First-principles data

r²SCAN+rVV10 run on rutile-type silica finished: calculated minimum vertical gap between the valence and conduction bands = 6.56 eV [experimental value: optical gap 8.75 eV (single crystal, 290 K, optical absorption threshold)]